According to HSE06, BaSrF2 [R-3m] (+1.5% biaxial strain in the (0001) plane) has a volume of 29.2 Å³ per atom.

According to r2SCAN, La4Mg3Ga [R-3m] has a volume of 30.1 Å³ per atom.

At the LDA level, GaAlS2Se [Cm] (ε_[010] = -1.2%, uniaxial) shows a volume of 21.5 Å³ per atom.

According to r2SCAN, In5AlAs2Sb4 [P3m1] has a volume of 31.9 Å³ per atom.

According to PBEsol, Mg2SeTe [I-42d] (-2.4% biaxial strain parallel to (001)) has a volume of 29.1 Å³ per atom.

According to LDA, Pd3Au [Cmmm] has a volume of 14.8 Å³ per atom.

At the r2SCAN+D3(BJ)-ATM level, MgHf2Ir3 [P4/mmm] shows a volume of 16.5 Å³ per atom.

At the r2SCAN-L level, Sc2GaAl3P6 [P31m] shows a volume of 22.1 Å³ per atom.

According to HSE06, Sr2FeTaO6 [Fm-3m] (remark: not the ground state) has a volume of 12.5 Å³ per atom. In the lab, Sr2FeTaO6 (P21/c) shows a volume of 12.57 Å³/atom (diffraction).

According to TM, GaAl3N3As [Cm] has a volume of 13.3 Å³ per atom.

According to HISS, VTa4NbC6 [P-3m1] has a volume of 10.5 Å³ per atom.

According to PBEsol, CaZrP2O8 [C2/m] has a volume of 13.2 Å³ per atom.

According to HSE06, CsKMgSe2 [I-4m2] has a volume of 35.7 Å³ per atom.

At the r2SCAN+D3(BJ) level, Li2SiS3 [Cmc2_1] (8 GPa) shows a volume of 16.6 Å³ per atom.

According to rVV10, Sn4S2Se5Te [P3m1] has a volume of 26.9 Å³ per atom.

According to PBEsol, Hf2Zr2O [P-3m1] has a volume of 18.2 Å³ per atom.

At the r2SCAN level, Lu2Zr2S7 [Fd-3m] shows a volume of 23.0 Å³ per atom.

At the r2SCAN level, Sn9Si [R3m] (+1% biaxial strain parallel to (0001)) shows a volume of 34.2 Å³ per atom.

According to LDA, Zn3AsClI2 [Pm] has a volume of 27.2 Å³ per atom.

According to WC, In4NAs3 [Amm2] has a volume of 25.0 Å³ per atom.

At the r2SCAN level, Cu2O [Pn-3m] shows a volume of 12.8 Å³ per atom. Experimentally, it has a volume of 12.97 Å³/atom (diffraction).

According to PBEsol, Ta5Rh [P4/mmm] (-1% biaxial strain in the (001) plane) has a volume of 16.8 Å³ per atom.

At the HSE06 level, Rb2CsKAg4Te4 [C2/m] shows a volume of 35.5 Å³ per atom.

According to MACE-MPA-0 (machine-learned potential), W3S8O [Cmmm] has a volume of 25.8 Å³ per atom.